First-principles data

crystal	symmetry	functional	formation energy [eV per atom]	observed
tetragonal Co2BaKO4	I-4, tetragonal	HSE06	-1.74	-
trigonal HgNaKTe2	P3m1, trigonal	r2SCAN	-0.82	-
cubic CdCaS2	F-43m, cubic	r2SCAN	-1.44	-
cubic Tc4NbSc	F-43m, cubic	r2SCAN	-0.19	-
trigonal SbTe	P-3m1, trigonal	vdW-DF-cx	-0.10	-
spinel Cr2CdSe4	Fd-3m, cubic	PBE	-0.56	-
LiVFeSi	F-43m	r2SCAN	-0.32	-
monoclinic Be2NaF5	C2, monoclinic	r2SCAN+rVV10	-3.38	-
tetragonal Ta5S2	I4/mmm, tetragonal	r2SCAN+rVV10	-0.61	-
LaMnB4C	Cmmm	r2SCAN	-0.36	-
Rb2NaAs7	R3	HSEsol	-0.33	-
monoclinic Si2ON2	C2/c, monoclinic	r2SCAN+rVV10	-1.78	Si2ON2 (Cmc21): formation enthalpy -1.84 eV/atom (powder, 298.15 K, Knudsen-cell mass spectrometry)
Pb2AlF7	Cc	PBE	-2.82	-
kagome metal Bi5Ti3Cs	-	PBEsol	-0.34	-
orthorhombic In4Pt2La5	Pbam, orthorhombic	r2SCAN	-0.92	-
triclinic SnGa2BaSe6	P1, triclinic	HSEsol	-0.98	-